Compound  Space group  Method  Result  experiment
YFe2H6  F-43m  r²SCAN  net magnetic moment μ 0.00 μB/atom  -
Na2BeO2  Ibam  the RPA on the volume (on PBEsol's orbitals)  volume in the random-phase approximation 10.18 Å³ per atom  Na2BeO2 (P21): volume = 11.89 Å³/atom (diffraction)
Sc2Re3Os  P6_3/mmc  r²SCAN  net magnetic moment μ 0.00 μB/atom  -
ScMgAlH8  P2  r²SCAN  E_form -0.20 eV/atom  -